Crystal	Space group	Case	Method	Result	experiment
tetragonal Ru2Ge3	-	ε_biax = -1.5% in the (001) plane	PET-OMat-S (machine-learned potential)	average volume per atom 15 Å³ per atom	unstrained Ru2Ge3 (P-4c2): volume = 14.76 Å³/atom (diffraction)
W5Al	P4/mmm	on the lattice of Cr5Al	r2SCAN	min. optical phonon freq. at Γ (imag. as negative) 89.50 1/cm	-
Ag2CuAsTe4	I-4	-	LDA	N(E) within ~0.2 eV of EF 0.359 states/eV per atom	-
TiVS3Se	No. 8	-	HSE06	N(E) within ~0.2 eV of EF 0.219 states/eV per atom; spin polarisation of the electronic states near the Fermi level 68.41 %; maximum site-projected spin moment 1.395 μ_B	-
HfV2In4	No. 139	-	rSCAN	N(E) within ~0.2 eV of EF 0.481 states/eV per atom	-
MnP-type nickel monosilicide	-	uniaxial strain ∥ [100]: +1%	r2SCAN	N(E) within ~0.2 eV of EF 0.238 states/eV per atom; energy relative to the unstrained structure 0.719 meV atom⁻¹; stress along the uniaxial loading direction (positive for tension) 2.081 GPa	-
Cd6STe5	No. 21	-	r2SCAN+rVV10	enthalpy of formation -0.6 eV per atom	-
zinc-blende CdS	F-43m	-0.5% biaxial strain in the (110) plane	DD-PBE0	calculated lowest direct band-gap energy E_dir 2.103 eV	unstrained CdS (sphalerite, F-43m): band gap = 2.4 eV